{"formula": "MnZn₃", "sg": "Pm3̄m, #221", "xc": "DFT (LDA)", "remark": "not the ground state; doubtful", "mean atomic volume [Å³ per atom]": 12.2, "measured": "volume = 14.38 Å³/atom (diffraction)"}
{"formula": "In2AsSb", "sg": "R-3m", "xc": "DFT-PBE", "lattice constant a [angstrom]": 4.124, "cell length c [angstrom]": 21.51, "density ρ [g cm⁻³]": 6.704, "nearest-neighbor distance averaged over all atoms [angstrom]": 2.927, "minimum first-shell distance around In [angstrom]": 2.871, "d_max from In to its first coordination shell [angstrom]": 3.098}
{"formula": "ordered Mg₀.₅Cd₀.₅Ag", "sg": "Fm3̄m, #225", "xc": "r2SCAN+rVV10", "DOS near EF (about ±0.2 eV) [states/eV per atom]": 0.254, "mean Fermi speed [10⁵ m/s]": 14.29}
{"formula": "α-diiron trioxide", "case": "ε_biax = +1.5% in the (0001) plane", "xc": "DFT (r2SCAN)", "net magnetic moment μ [μB per atom]": 0.00, "measured": "unstrained Fe2O3 (α (hematite), R-3c): saturation moment per atom = 0.002 μB (in a saturating field, along perpendicular to [111], weak ferromagnetic moment of canted antiferromagnet)"}